FeNi4Ru3 (R-3m, No. 166), at 2.5 GPa by LAK -> total magnetic moment per atom 1.1 Bohr magnetons per atom
hexagonal close-packed Ti, +1.5% biaxial strain in the (0001) plane by PBE -> average DOS within approximately ±0.2 eV of the Fermi level 1.104 states/eV per atom, average v_F 2.688 10⁵ m/s, energy difference ΔE with respect to the unstrained lattice 4.311 meV per atom, average in-plane stress (tensile positive) 2.751 GPa
LaSnZn (Ima2, No. 46) by AM05 -> E_f -0.5 eV atom⁻¹
Li2NbO6Ta (R3, No. 146) by TPSS (remark: doubtful: it includes the strain energy of another functional's geometry) -> E_f -2.7 eV atom⁻¹
CoFePt2 (P4/mmm, No. 123) by MACE-MPA-0 (machine-learned potential) -> relative energy E_rel (reference: Cmmm structure) 7.52 meV per atom
TiTaNbRu3 (Amm2), -2.4% biaxial strain in the (010) plane by PET-OMAD-S (machine-learned potential) -> energy difference ΔE with respect to the unstrained lattice 19.27 meV per atom, average in-plane stress (tensile positive) -9.079 GPa
L12 FeNi3 by LDA -> volume per atom 10 A^3/atom [experiment: volume = 11.14 Å³/atom (diffraction)]
C2HfSi (R3m, No. 160), +1.5% uniaxial strain along [1-100], other dimensions held by PBEsol -> calculated minimum direct energy gap 1.217 eV
CoPS3 (C2/m, No. 12) by PBE -> calculated band-gap energy 0.0 eV
Ba2HfZrO6 (P4/mmm) by SevenNet-0 (machine-learned potential) -> volume per atom 15 A^3/atom
Ni2Pd2GeSi3 (Pm) by PET-OMat-S (machine-learned potential) (remark: without LO-TO splitting) -> top zone-centre optical mode 370 cm^-1
N-phase NaNbO3 by PBEsol -> volume per atom 12 A^3/atom [experiment: volume = 11.93 Å³/atom (84 K, diffraction)]
Ag3Mn2O13Ti4 (C2/m, No. 12) by PBE+U -> maximum local spin moment 3.560 μB
AsB2N (P-6m2, No. 187) by MACE-MPA-0 (machine-learned potential) (remark: doubtful: it includes the strain energy of another functional's geometry) -> E_f 0.7 eV atom⁻¹
Cd2Zn2S3Se (P3m1) by SevenNet-0 (machine-learned potential) (remark: without LO-TO splitting) -> top zone-centre optical mode 299 cm^-1
rock-salt NaBr (Fm-3m) by PBE (remark: doubtful; without LO-TO splitting) -> top zone-centre optical mode 134 cm^-1 [experiment: NaBr (Fm-3m): highest zone-centre phonon = 135 cm⁻¹ (film, far-infrared transmission)]